Simulation summary

Calculations on tetragonal Br4 Mg1 Rb2 in I4/mmm with DD-r²SCANH with spin-orbit coupling yield an excess of the least direct gap over the band gap by DD-r2SCANH of 0.17 eV.

With DFT (PBE), we obtain for MgB2C2 in P-3m1 a volume of 7 Å³ per atom.

Calculations on tetragonal Al2 Mg1 S4 in I-4 with HSEsol yield a calculated band gap of 4.3 eV. Measurements on Al2 Mg1 S4 (Pnma) find an optical gap of 4.33 eV (at 13 K, by optical absorption, on a single crystal).

Calculations on orthorhombic Bi1 Ni1 O6 Re1 in Pna2_1 with r²SCAN+U yield a net moment of 0.0 μB per atom.

Calculations on orthorhombic Ga2 Hf2 Sn1 in Fdd2 with r2SCAN meta-GGA yield a shear modulus of 53 GPa and a Young's modulus of 139 GPa.

Calculations on rhombohedral Hg3 Lu2 O8 Sr2 in R-3m with r2SCAN meta-GGA yield an energy of formation of -2.3 eV per atom.

Calculations on rhombohedral I3 Ir1 Te6 in R-3c with r²SCAN+D4 yield an energy of formation of -0.2 eV per atom.

Calculations on trigonal Cu1 F4 Li1 in P-3 with r2SCAN meta-GGA yield a net moment of 0.1 μB per atom.